Computed values

At the r2SCAN level, BaCaSi in Pnma shows a formation energy of -0.53 eV/atom. At the r2SCAN level, Ce2Ni5Cu5 in Pmmm (remark: the magnetic order is undecided) shows a largest site-resolved magnetic moment of 0.77 μ_B, a magnetization of 0.05 T, an absolute spin polarisation at the Fermi level of 30 % and an E(lowest non-FM order) − E(FM) of -2 meV per magnetic atom. At the r2SCAN+rVV10 level, Mg₂N₂Sr in P3̄m1 shows a compression modulus of 104 GPa. At the r2SCAN level, the (102̄) facet of C₂Hf₃O in C2/m shows an electron work function of 2.51 eV. According to RPBE, Al₃La₂Si in Pmm2 has a RPBE ΔE_ads(*O) of -2.166 eV. At the the study of doping limits (r2SCAN, against HSE06's band edges) level, As₃Ga₅Te₃ in Pc shows a lowest Fermi level attainable by p-type doping, referenced to the VBM of -0.28 eV, an n-type Fermi-level limit below EC of -0.04 eV and a larger of the n-type and p-type doping limits of -0.04 eV. According to r2SCAN, LaN₄PZn₂ in I4̄2m has a magnetic moment per atom of 0.00 μ_B/atom. According to HSE06, CuErO₈W₂ in P2/c (remark: 4f levels left out) has a calculated band gap Eg of 2.06 eV. At the HSE06 level, AgCdCuSiTe₄ in I4̄ shows a calculated band gap Eg of 1.43 eV. At the a Pourbaix diagram (r2SCAN+rVV10, with tabulated energies of ions and oxides) level, CaS₄Y₂ in Pnma (pH: 7) shows a ΔG_pbx (pH 7, 1.23 V) of 5.19 eV/atom, a dissolved plus gaseous atom fraction on an O- and H-free basis (pH = 7, E = 1.23 V) of 100 % and a V(O-containing solid products)/V(parent) at pH 7, E = 1.23 V of 0.0. According to r2SCAN, the (111) facet of Co₂GaTa in Fm3̄m has an electron work function of 4.75 eV. According to HSE06, Zr3Zn3N in Fd-3m has a calculated band gap Eg of 0.00 eV. At the r2SCAN level, the neutral In vacancy in Cu₉In₁₁Se₂₀ in I4̄ shows a vacancy-induced change in total magnetic moment of 0.00 μ_B. At the r2SCAN level, N₁₁Sc₂₁ in R3 (spin-unpolarized) shows a calculated band gap Eg of 0.00 eV. At the r2SCAN level, Cu₂Se₃SnTeZn in Cm (elements: metals) shows a minimum anti-site pair energy of 0.12 eV. According to r2SCAN+rVV10, CsN₂Nb in Fd3̄m has a ρ of 4.83 g cm⁻³, an energy relative to competing phases of 15 meV per atom and an E_coh of 5.33 eV/atom.